Simulation summary

- NiCuSe2 (P-1, triclinic): r2SCAN (remark: the magnetic order is undecided) maximum magnetic moment on an individual atom 0.60 Bohr magnetons, Js 0.00 T, absolute spin polarisation at the Fermi level 0.00 %, energy of the lowest non-ferromagnetic order relative to the ferromagnetic state -6 meV per magnetic atom
- Hg-1223 (Hg-1223): r2SCAN maximum magnetic moment on an individual atom 0.47 Bohr magnetons, Js 0.00 T, absolute spin polarisation at the Fermi level 0.00 %, energy of the lowest non-ferromagnetic order relative to the ferromagnetic state -37 meV per magnetic atom
- GeIrO4 (Cmmm, orthorhombic): r2SCAN (remark: the magnetic order is undecided) maximum magnetic moment on an individual atom 0.36 Bohr magnetons, Js 0.00 T, absolute spin polarisation at the Fermi level 0.00 %, energy of the lowest non-ferromagnetic order relative to the ferromagnetic state -4 meV per magnetic atom
- IrBe35O36 (P3m1, trigonal): r2SCAN maximum magnetic moment on an individual atom 1.38 Bohr magnetons, Js 0.00 T, energy of the lowest non-ferromagnetic order relative to the ferromagnetic state -2 meV per magnetic atom
- Pd5Gd3 (Cmcm, orthorhombic): r2SCAN (remark: the magnetic order is undecided) maximum magnetic moment on an individual atom 7.08 Bohr magnetons, Js 0.53 T, absolute spin polarisation at the Fermi level 8 %, energy of the lowest non-ferromagnetic order relative to the ferromagnetic state -8 meV per magnetic atom
- lithium iron silicate (Pmn2_1, orthorhombic): r2SCAN+U maximum magnetic moment on an individual atom 3.34 Bohr magnetons, Js 0.00 T, energy of the lowest non-ferromagnetic order relative to the ferromagnetic state -4 meV per magnetic atom
- VMnTe3 (R-3, rhombohedral): r2SCAN+rVV10 maximum magnetic moment on an individual atom 4.12 Bohr magnetons, Js 0.55 T, absolute spin polarisation at the Fermi level 93 %, energy of the lowest non-ferromagnetic order relative to the ferromagnetic state 22 meV per magnetic atom
- AlGa14MnO24 (P1, triclinic): r2SCAN (remark: the magnetic order is undecided) maximum magnetic moment on an individual atom 3.27 Bohr magnetons, Js 0.11 T, energy of the lowest non-ferromagnetic order relative to the ferromagnetic state 0.0 meV per magnetic atom
- Al3Fe2 (I4/mmm, tetragonal): PBEsol (remark: the magnetic order is undecided) maximum magnetic moment on an individual atom 0.13 Bohr magnetons, Js 0.05 T, absolute spin polarisation at the Fermi level 38 %, energy of the lowest non-ferromagnetic order relative to the ferromagnetic state 1 meV per magnetic atom
- Hf5Al3 (P63/mcm): r2SCAN (remark: the magnetic order is undecided) maximum magnetic moment on an individual atom 0.11 Bohr magnetons, Js 0.04 T, absolute spin polarisation at the Fermi level 4 %, energy of the lowest non-ferromagnetic order relative to the ferromagnetic state 2 meV per magnetic atom
- Sc3S2 (R-3m, rhombohedral): r2SCAN (remark: the magnetic order is undecided) maximum magnetic moment on an individual atom 0.23 Bohr magnetons, Js 0.12 T, absolute spin polarisation at the Fermi level 38 %, energy of the lowest non-ferromagnetic order relative to the ferromagnetic state 5 meV per magnetic atom
- Sn3TiGe8Te12 (Cm, monoclinic): r2SCAN+rVV10 maximum magnetic moment on an individual atom 1.54 Bohr magnetons, Js 0.00 T, energy of the lowest non-ferromagnetic order relative to the ferromagnetic state -6 meV per magnetic atom
- Cu12As4S13 tennantite: r2SCAN (remark: the magnetic order is undecided) maximum magnetic moment on an individual atom 0.14 Bohr magnetons, Js 0.04 T, absolute spin polarisation at the Fermi level 54 %, energy of the lowest non-ferromagnetic order relative to the ferromagnetic state 4 meV per magnetic atom
- lithium chromium titanate (Imma, orthorhombic): r2SCAN+U maximum magnetic moment on an individual atom 2.40 Bohr magnetons, Js 0.00 T, energy of the lowest non-ferromagnetic order relative to the ferromagnetic state -22 meV per magnetic atom
- MoGdBa2O6 (C2/m, monoclinic): r2SCAN+U maximum magnetic moment on an individual atom 6.83 Bohr magnetons, Js 0.00 T, energy of the lowest non-ferromagnetic order relative to the ferromagnetic state -9 meV per magnetic atom
- Tc3NiO8 (R-3m, rhombohedral): r2SCAN+U+rVV10 maximum magnetic moment on an individual atom 1.63 Bohr magnetons, Js 0.00 T, absolute spin polarisation at the Fermi level 0.00 %, energy of the lowest non-ferromagnetic order relative to the ferromagnetic state -21 meV per magnetic atom
- Ta16Al7SbO48 (Fmmm, orthorhombic): r2SCAN (remark: the magnetic order is undecided) maximum magnetic moment on an individual atom 0.18 Bohr magnetons, Js 0.03 T, energy of the lowest non-ferromagnetic order relative to the ferromagnetic state -5 meV per magnetic atom
- KMnAs (P4/nmm): r2SCAN+rVV10 maximum magnetic moment on an individual atom 4.06 Bohr magnetons, Js 0.00 T, energy of the lowest non-ferromagnetic order relative to the ferromagnetic state -385.9 meV per magnetic atom; vs expt.: ordered moment = 4.03 μB (for Mn, at 14 K, by neutron diffraction)
- PdCd15Hg8Se16S8 (P1, triclinic): r2SCAN+rVV10 maximum magnetic moment on an individual atom 0.82 Bohr magnetons, Js 0.00 T, energy of the lowest non-ferromagnetic order relative to the ferromagnetic state -6 meV per magnetic atom
- iota-phase Ce7O12: r2SCAN (remark: the magnetic order is undecided) maximum magnetic moment on an individual atom 0.58 Bohr magnetons, Js 0.16 T, absolute spin polarisation at the Fermi level 100 %, energy of the lowest non-ferromagnetic order relative to the ferromagnetic state 4 meV per magnetic atom
- Pt2Ac5O12 (C2/m, monoclinic): r2SCAN maximum magnetic moment on an individual atom 0.17 Bohr magnetons, Js 0.04 T, absolute spin polarisation at the Fermi level 76 %, energy of the lowest non-ferromagnetic order relative to the ferromagnetic state 5 meV per magnetic atom
- RuLuO4 (P2_1/c, monoclinic): r2SCAN maximum magnetic moment on an individual atom 1.42 Bohr magnetons, Js 0.00 T, energy of the lowest non-ferromagnetic order relative to the ferromagnetic state -119 meV per magnetic atom
- Sr2NiNbO6 (I4/m): r2SCAN (remark: the magnetic order is undecided) maximum magnetic moment on an individual atom 0.92 Bohr magnetons, Js 0.00 T, absolute spin polarisation at the Fermi level 0.00 %, energy of the lowest non-ferromagnetic order relative to the ferromagnetic state -1 meV per magnetic atom
- spinel cadmium ferrite: r2SCAN+U+rVV10 maximum magnetic moment on an individual atom 4.01 Bohr magnetons, Js 0.00 T, energy of the lowest non-ferromagnetic order relative to the ferromagnetic state -20 meV per magnetic atom
- IrY2O6 (P321, trigonal): r2SCAN maximum magnetic moment on an individual atom 1.18 Bohr magnetons, Js 0.00 T, energy of the lowest non-ferromagnetic order relative to the ferromagnetic state -33 meV per magnetic atom
- Fe4GeAs3 (Pm): r2SCAN maximum magnetic moment on an individual atom 2.16 Bohr magnetons, Js 0.00 T, absolute spin polarisation at the Fermi level 0.00 %, energy of the lowest non-ferromagnetic order relative to the ferromagnetic state -68 meV per magnetic atom
- TiAuAl (P63/mmc): r2SCAN maximum magnetic moment on an individual atom 0.81 Bohr magnetons, Js 0.00 T, absolute spin polarisation at the Fermi level 0.00 %, energy of the lowest non-ferromagnetic order relative to the ferromagnetic state -13 meV per magnetic atom
- InCo5Ca24O36 (P-3, trigonal): r2SCAN+U (remark: the magnetic order is undecided) maximum magnetic moment on an individual atom 1.73 Bohr magnetons, Js 0.06 T, energy of the lowest non-ferromagnetic order relative to the ferromagnetic state 0.0 meV per magnetic atom
- MoPt2-type Pt2V: r2SCAN maximum magnetic moment on an individual atom 1.10 Bohr magnetons, Js 0.00 T, absolute spin polarisation at the Fermi level 0.00 %, energy of the lowest non-ferromagnetic order relative to the ferromagnetic state -49 meV per magnetic atom
- copper chromium selenophosphate (C2, monoclinic): r2SCAN (remark: the magnetic order is undecided) maximum magnetic moment on an individual atom 2.94 Bohr magnetons, Js 0.15 T, energy of the lowest non-ferromagnetic order relative to the ferromagnetic state 0.0 meV per magnetic atom
- NiNb4Se8 (P63/mmc): r2SCAN+rVV10 maximum magnetic moment on an individual atom 1.14 Bohr magnetons, Js 0.08 T, absolute spin polarisation at the Fermi level 6 %, energy of the lowest non-ferromagnetic order relative to the ferromagnetic state 25 meV per magnetic atom
- VMnCuO4 (Cmcm, orthorhombic): r2SCAN+U maximum magnetic moment on an individual atom 4.21 Bohr magnetons, Js 0.00 T, energy of the lowest non-ferromagnetic order relative to the ferromagnetic state -7 meV per magnetic atom